Computed values

Calculations on Na2Ba2O in Ibam with HSE06 yield a density of 2.52 g/cm³.
With r2SCAN+rVV10, we obtain for LuMgRh2 in Fm-3m a volume of 16.5 Å³ per atom.
In the lab, RbLaS2 (R-3m) shows a volume of 30.54 Å³/atom (293 K, diffraction). With r2SCAN+rVV10, we obtain for RbLaS2 in R-3m a volume of 30.4 Å³ per atom.
Calculations on ordered BaHf0.75Ti0.25O3 in Im-3m with r2SCAN yield a density of 7.79 g/cm³, an energy above competing phases of 10 meV/atom and a cohesive energy of 6.88 eV/atom.